Simulation summary

| Crystal | Space group | Case | Theory | Remark | top zone-centre optical mode [cm^-1] | observed |
|---|---|---|---|---|---|---|
| SbBP2 | P-3m1 | - | rev-vdW-DF2 | without LO-TO splitting | 784 | - |
| ZnGeCl6 | - | ultrathin sheet, with the lattice vectors of ZnGeBr6 | PBEsol | without LO-TO splitting | 325 | - |
| PbSi5C6 | P3m1, No. 156 | - | GFN1-xTB (tight binding) | without LO-TO splitting | 882 | - |
| Hg4Pb2S3Te3 | P3m1, No. 156 | - | PET-MAD-S 1.6 (machine-learned potential) | without LO-TO splitting | 249 | - |
| YCoGa5 | P4/mmm | - | PBEsol | without LO-TO splitting | 253 | - |
| NaLaAl2As2 (sodium lanthanum aluminum arsenide) | Pm, No. 6 | - | PET-OMAD-S (machine-learned potential) | without LO-TO splitting | 297 | - |
| Sn2WCrS8 (tin tungsten chromium sulfide) | Pmm2, No. 25 | - | PET-OMat-S (machine-learned potential) | without LO-TO splitting | 476 | - |
| delafossite AgLuO2 | - | - | PBEsol | without LO-TO splitting | 620 | - |
| In5P4As | Cm, No. 8 | - | PET-OMAD-S (machine-learned potential) | without LO-TO splitting | 332 | - |
| L10 TiGa | P4/mmm | +2.4% uniaxial strain along [001] | MACE-MPA-0 (machine-learned potential) | without LO-TO splitting | 231 | - |
| Zr-Ti-Pd-Sn compound ZrTiPd2Sn2 | P-4m2, No. 115 | at 4 GPa | r²SCAN | without LO-TO splitting | 237 | - |
| trigonal tellurium | - | (0001) in-plane biaxial strain of +1% | PBE+D3(BJ) | without LO-TO splitting | 128 | unstrained Te (crystalline tellurium (helical chains), P3121): highest zone-centre phonon 144 cm⁻¹ (Raman spectroscopy) |